According to DFT (PBEsol), orthorhombic molybdenum diphosphide [#36] has a volume of 14.4 Å³ per atom.
At the r2SCAN+D3(BJ) level, rhombohedral Ge2 H2 S3 [#148] shows a volume of 20.3 Å³ per atom.
According to rev-vdW-DF2, ScBN2 [Aem2] has a volume of 9.7 Å³ per atom.
According to DFT (PBEsol), UPd4Sn [F-43m] has a volume of 17.5 Å³ per atom.
According to PET-OMat-S (machine-learned potential), triclinic C1 S2 Sc4 Se1 [#2] (+2.4% biaxial strain in the (001) plane) has a volume of 17.8 Å³ per atom.
According to DFT (r2SCAN), rhombohedral Al5 Bi3 Ga2 P4 [#160] has a volume of 25.0 Å³ per atom.
According to DFT (PBEsol), orthorhombic Ag2 Ga1 Sb1 Te4 [#40] has a volume of 32.6 Å³ per atom.
According to DFT (r2SCAN), monoclinic Ba4 O7 S1 W2 [#12] has a volume of 16.8 Å³ per atom.
At the HSE06+D3 level, triclinic C6H6AlIO2 [#2] (at 1 GPa) shows a volume of 11.5 Å³ per atom.
According to DFT (r2SCAN), orthorhombic Ni2 Si3 W1 [#26] (+1.5% biaxial strain in the (100) plane) has a volume of 13.0 Å³ per atom.
According to DFT (PBEsol), Sc3Se2S2 [C2/m] (-2% uniaxial strain along [010]) has a volume of 21.3 Å³ per atom.
According to PET-OMat-S (machine-learned potential), hexagonal In1 N2 S1 Ti4 [#187] has a volume of 13.4 Å³ per atom.
According to DFT (PBEsol), cubic tantalum trioxide [#221] has a volume of 15.1 Å³ per atom.
At the r2SCAN+D3(BJ)-ATM level, tetragonal Au1 Ba2 O6 Y1 [#123] (P4/mmm order with 67% unlike pairs) shows a volume of 15.0 Å³ per atom.
At the DFT (PBEsol) level, orthorhombic Ge3 Ti1 [#63] shows a volume of 16.4 Å³ per atom.
According to MACE-MPA-0+D3(BJ) (machine-learned potential), Ag4CuAuNb2Te8 [I-4m2] (at 4.5 GPa) has a volume of 25.8 Å³ per atom.
At the DFT (PBEsol) level, tetragonal Cu1 In2 Pd2 [#139] shows a volume of 16.5 Å³ per atom.
At the DFT (PBEsol) level, Al5Ga3P4As4 [P1] (-4.5% uniaxial strain along [100]) shows a volume of 17.7 Å³ per atom.
According to DFT (PBEsol), rhombohedral As5 Ga3 In3 P1 [#146] (-0.5% uniaxial strain along [0001]) has a volume of 24.9 Å³ per atom.
According to rVV10, C12H4N4S3 [Pna21] (at 4.5 GPa) has a volume of 10.3 Å³ per atom. In experiments on C12H4N4S3 (Pna21) at ambient pressure, the volume is 12.41 Å³/atom (173 K, diffraction).
At the DFT (PBEsol) level, orthorhombic Ag4 Au3 Sr2 [#69] (+1.5% uniaxial strain along [001]) shows a volume of 21.1 Å³ per atom.
At the DFT (PBEsol) level, orthorhombic Ca1 H5 Ti1 [#74] shows a volume of 10.8 Å³ per atom.
According to DFT (r2SCAN), NiIn5 [I4/mcm] (-0.75% biaxial strain in the (001) plane) has a volume of 22.1 Å³ per atom.
At the DFT (r2SCAN) level, MnFe3N4 [Pmm2] shows a volume of 9.4 Å³ per atom.